Simulation summary

Crystal & Symmetry & Case & measured & Functional & Remark & Result \\
\hline
Ti2PbSnO6 & P4mm & - & - & LDA & doubtful: it relaxed to a cell whose proportions differ from the given one's by over 8% & atomic volume 12.2 Å³ per atom \\
Al2CuRu & P6_3mc & - & - & MACE-MPA-0 (machine-learned potential) & - & formation enthalpy -0.35 eV per atom \\
In2Sc3N5 & C2/m & - & - & evGW0@r²SCAN & - & computed bandgap 2.64 eV \\
AuKRbAs & P2_1/m & - & - & HSE & - & computed bandgap 1.60 eV \\
orthorhombic TiBaO3 & - & shear strain of +1.5% between the [010] and [001] directions & unstrained TiBaO3 (Amm2): highest zone-centre phonon 532 cm⁻¹ (Raman scattering) & r²SCAN & without LO-TO splitting & highest optical phonon frequency at Γ 547 cm⁻¹ \\
AtF3 & Cmcm & - & - & rVV10 & - & ρ 6.239 g/cc; mean nearest-neighbour (NN) spacing 2.139 Å; lattice constant a 5.278 Å; lattice parameter b 7.671 Å; cell length c 7.020 Å; F-site bond distance averaged over the first neighbor shell 2.223 Å \\
Ca2NF & R-3m & - & - & r²SCAN & - & elastic stiffness coefficient c33 114.7 GPa; elastic stiffness coefficient c44 38.99 GPa; Poisson's ratio (Hill) 0.233; polycrystalline longitudinal sound velocity 6.765 km s⁻¹; polycrystalline shear wave velocity 3.991 km s⁻¹; Debye temperature from elastic wave velocities 529.4 K \\
InAgSe2 & R3m & - & InAgSe2 (I-42d): volume 27.27 Å³/atom (diffraction) & PET-OMat-S (machine-learned potential) & - & atomic volume 29.2 Å³ per atom \\
Cu2HgSiS4 & Pc & - & - & HSE & without LO-TO splitting & highest optical phonon frequency at Γ 526 cm⁻¹ \\
Hf3C & Immm & on the lattice of Ti3C & - & r²SCAN & - & mean nearest-neighbour (NN) spacing 2.120 Å; average distance from the Hf site to its 2 nearest neighbors 2.131 Å \\
AgBSnO4 & I-4 & - & - & MS-PBEl & doubtful & harmonic average of the effective mass of holes over crystal directions 2.778 mₑ \\
CuHf2As3 & P-4m2 & on the lattice of CuHf2Sb3 & - & OFR2 & - & DOS within ~0.2 eV of E_F 0.416 states/eV per atom \\